Relaxed structures from a DFT study of interstitial Co in GaAs (F-43m)

They can include metastable forms and reference structures, such as a clean host or a free molecule. Learned potentials proposed many of the starting structures, and made any amorphous part.

A periodic cell (As27CoGa27, charge +1, net moment 2 μB), relaxed in DD-RSH-CAM:
55
Lattice="-8.502 0 8.502 0 8.502 8.502 -8.502 8.502 0" pbc="T T T"
Ga -0.009 0.009 -0.001
Ga -5.654 5.654 0.003
Ga -8.498 5.671 2.835
Ga -5.668 8.502 2.836
As -4.253 4.253 4.248
As -7.084 7.089 4.249
As -9.915 9.917 4.245
Ga -2.831 2.834 5.637
Ga -11.332 5.654 5.677
Ga -5.668 5.672 5.66
Ga -8.498 8.503 5.661
Ga -14.1 8.572 5.736
Ga -8.565 14.108 5.733
As -7.082 4.256 7.074
As -9.91 7.084 7.076
As -4.251 7.084 7.078
As -7.081 9.915 7.08
As -12.711 9.954 7.126
As -9.944 12.719 7.114
Ga -11.333 2.832 8.5
Ga -5.696 2.837 8.5
Ga -8.511 5.654 8.495
Ga -2.833 5.692 8.5
Ga -11.333 8.466 8.498
Ga -5.655 8.511 8.498
Ga -8.469 11.337 8.499
As -9.92 4.248 9.913
As -12.755 7.086 9.924
As -7.088 7.086 9.912
As -15.584 9.915 9.92
As -4.246 9.922 9.913
As -9.958 9.957 9.875
As -12.722 12.719 9.889
As -7.082 12.756 9.925
As -9.914 15.587 9.922
Ga -8.509 2.834 11.322
Ga -11.335 5.656 11.323
Ga -2.835 8.51 11.324
Ga -8.567 8.57 11.263
Ga -5.656 11.332 11.324
Ga -14.105 14.11 11.266
Ga -11.334 11.338 11.363
As -9.917 7.087 12.747
Co -7.085 7.088 12.766
As -12.751 9.916 12.753
As -7.085 9.918 12.752
As -15.583 12.754 12.752
As -9.91 12.757 12.752
As -12.75 15.585 12.757
Ga -11.332 8.511 14.178
Ga -14.156 11.335 14.179
Ga -8.51 11.334 14.178
As -9.919 9.922 15.588
As -12.746 12.749 15.59
As -15.579 15.587 15.591
